Calculated properties

Sb1 Sn1 Te1 [P-3m1, No. 164] was studied in r2SCAN+rVV10, where its average volume per atom equals 32.4 Å³/atom.
BaZnTe2O7 [Ama2] was studied in r²SCAN, where its average volume per atom equals 14.2 Å³/atom. Experimentally, it has a volume of 14.12 Å³/atom (296 K, diffraction).